Computed values

[PBEsol] Ir8Li3HgGe4 [I4/mmm]: C44 = 60.77 GPa, Hill-averaged Poisson ratio = 0.328, aggregate compressional wave velocity VP = 4.184 km s⁻¹, polycrystalline shear wave velocity = 2.117 km s⁻¹, θD from elastic constants = 295.1 K
[rev-vdW-DF2] tetragonal carbon diselenide [P42/mnm, #136], at 1.5 GPa (remark: doubtful): orientationally averaged effective hole mass (harmonic average) = 0.622 mₑ
[rev-vdW-DF2] trigonal Si6C5Sn [P3m1, #156], at 1.5 GPa: mean atomic volume = 13 A^3/atom
[r2SCAN] rhombohedral barium strontium copper arsenide (Ba2SrCu3As3) [R32, #155], R32 configuration, 42% heteroatomic pairs: ΔEf = -0.9 eV atom⁻¹
[HSE06] rock-salt GaTe [Fm-3m], at 6 GPa: calculated band gap = 0.0 eV [expt.: GaTe (monoclinic layered, C2/m) at ambient pressure: band gap = 1.66 eV (photoluminescence)]
[r2SCAN] orthorhombic Ca2Pt2In intermetallic [Immm, #71]: electronic density of states near the Fermi level (within about 0.2 eV) = 0.429 states/eV per atom, polycrystalline shear modulus in the Voigt-Reuss-Hill approximation = 34.27 GPa, E_Hill = 90.36 GPa, Hill-averaged Poisson ratio = 0.318, aggregate compressional wave velocity VP = 3.862 km s⁻¹, polycrystalline shear wave velocity = 1.994 km s⁻¹
[PBEsol] trigonal Y2Ag4In3 intermetallic [P-3m1, #164]: ΔEf = -0.3 eV atom⁻¹
[HSE06+D3] orthorhombic LuSeCl [Pmmn, #59]: mean atomic volume = 28 A^3/atom
[rev-vdW-DF2] trigonal GeIn4STe6 [P-3m1, #164]: electronic density of states near the Fermi level (within about 0.4 eV) = 0.399 states/eV per atom
[PBEsol] triclinic SrSbS4 [P-1, #2], (001)-plane biaxial strain: +1.5% (remark: doubtful): orientationally averaged effective hole mass (harmonic average) = 1.022 mₑ
[PBEsol] trigonal CuIF6 [P3m1, #156]: ΔEf = -1.4 eV atom⁻¹
[rev-vdW-DF2] rhombohedral silver zirconium chloride (Ag2ZrCl6) [R-3, #148]: ΔEf = -1.3 eV atom⁻¹
[r2SCAN] rhombohedral lanthanum nickel cadmium oxide (La2NiCdO6) [R-3, #148], same cell size and shape as La2NiZnO6 (remark: doubtful): orientationally averaged effective hole mass (harmonic average) = 0.979 mₑ
[r2SCAN+rVV10] rhombohedral GeGa2Te4 [R-3m, #166]: electronic density of states near the Fermi level (within about 0.2 eV) = 0.308 states/eV per atom
[HSE06+D3] C4H6O2 [Fdd2], at 2 GPa: electron band mass = 1.53 mₑ
[PBEsol] D019 Fe3Ga [P63/mmc, #194], parallel magnetic moments: mean atomic volume = 12 A^3/atom [expt.: Fe3Ga (Pm-3m): volume = 12.67 Å³/atom (diffraction)]
[PET-OMat-S (machine-learned potential)] hexagonal lutetium silver oxide (LuAgO2) [P63/mmc, #194], +1.12% [0001]/[1-100] shear strain: total energy per atom referenced to zero strain = 0.054 meV/atom, σ_shear = 0.123 GPa
[r2SCAN] orthorhombic PtCuPO2 [Cmc21, #36]: bulk modulus K = 128 GPa
[HSE06] tetragonal Pb4GeSe5 [I4, #79]: calculated band gap = 1.0 eV [expt.: Pb4GeSe5 (alloy, Fm-3m): band gap = 0.35 eV (300 K)]
[rSCAN] Hf3TeSeS4, 2D slab: conduction band minimum below the vacuum level = 5.0 eV
[PBEsol] monoclinic Ir5Co intermetallic [C2/m, #12], 120° spin-spiral state: electronic density of states near the Fermi level (within about 0.4 eV) = 1.195 states/eV per atom, largest atomic spin magnetic moment = 0.072 μB
[rigid-ion Morse (force field)] monoclinic magnesium zinc oxide (MgZnO2) [Cm, #8], (001)-plane biaxial strain: +1.6%: total energy per atom referenced to zero strain = 2.806 meV/atom, mean in-plane stress σ∥ (positive = tensile) = 2.349 GPa
[GAM] cubic scandium lead telluride (Sc4PbTe3) [Pm-3m, #221]: mean atomic volume = 27 A^3/atom
[rev-vdW-DF2] monoclinic HfSbTe4 [C2, #5]: ΔEf = -0.4 eV atom⁻¹
[PBEsol] tetragonal Pt4HgCu5 intermetallic [P4/mmm, #123]: mean atomic volume = 14 A^3/atom
[r2SCAN] trigonal Ag7Ga2 intermetallic [P-3m1, #164], uniaxial [0001] strain of +1%: lattice constant a = 4.564 Å, unit-cell edge length c = 8.550 Å, ρ_calc = 9.631 g/cm³, mean NN distance = 2.752 Å, shortest Ag–neighbor distance in the first coordination shell = 2.699 Å, maximum first-shell Ag–neighbour separation r_max = 3.426 Å
[ωB97X] RbYbSe2 [P63/mmc]: mean atomic volume = 30 A^3/atom
[r2SCAN] Ba5SrTi4O14 [Amm2], at 4.5 GPa: electron band mass = 0.66 mₑ
[HSE06+D3(BJ)] triclinic C4H5N3O5 [P-1, #2], (001) plane strained biaxially by -3.6%, remaining dimensions unchanged: calculated lowest direct band-gap energy E_dir = 3.855 eV
[SCAN+rVV10] monoclinic ZrSnS3Se [Cm, #8]: electronic density of states near the Fermi level (within about 0.4 eV) = 0.126 states/eV per atom
[PBEsol+D3] tetragonal CsTl2OCl [P4/mbm, #127]: electronic density of states near the Fermi level (within about 0.4 eV) = 0.122 states/eV per atom
[r2SCAN+D3(BJ)] MgHgPt3Si [R3m]: ΔEf = -0.6 eV atom⁻¹